Calculated properties

formula  space group  functional  remark  result  experiment
MoNbInO7  P2_1/m, monoclinic  r2SCAN+rVV10  -  calculated smallest direct band-gap energy E_g,dir 2.98 eV  -
Sr2SnO4  Pbam  DFT-r2SCAN  -  enthalpy of formation -2.61 eV atom⁻¹  -
As2S7  Imm2, orthorhombic  r2SCAN+rVV10  -  magnetic moment 0.00 μB/atom  -
orthorhombic SrPbO3  Pnma  DFT-r2SCAN  -  cell volume per atom 14.8 Å³/atom  volume 14.54 Å³/atom (diffraction)
ReMo2AuBi4O16  P2, monoclinic  DFT-r2SCAN  with spin-orbit coupling  formation energy with respect to competing phases 42 meV/atom  -
BeB31ON31(11-20) slab  R3m, rhombohedral  DFT-r2SCAN  -  surface energy 2.82 J m⁻²  -
CuNa2Cs3As2(0001) slab  P6_3/mmc, hexagonal  r2SCAN+rVV10  -  ionization potential 1.29 eV  -
Al3CaTlSi5O16  P-1, triclinic  r2SCAN+rVV10  -  shear elastic modulus 31 GPa; elastic modulus 79 GPa  -
Zr24AsO47(001) slab  P1, triclinic  DFT-PBEsol  -  surface energy 1.12 J m⁻²  -
CuPt-type In0.5Ga0.5P  -  DFT-r2SCAN  -  magnetic moment 0.00 μB/atom  -
ordered ScAs0.5P0.5  I4_1/amd, tetragonal  DFT-r2SCAN  -  compression modulus 97 GPa  -
aluminum monosulfide  P6_3/mmc, hexagonal  r2SCAN+D4  -  shear elastic modulus 20 GPa; elastic modulus 51 GPa  -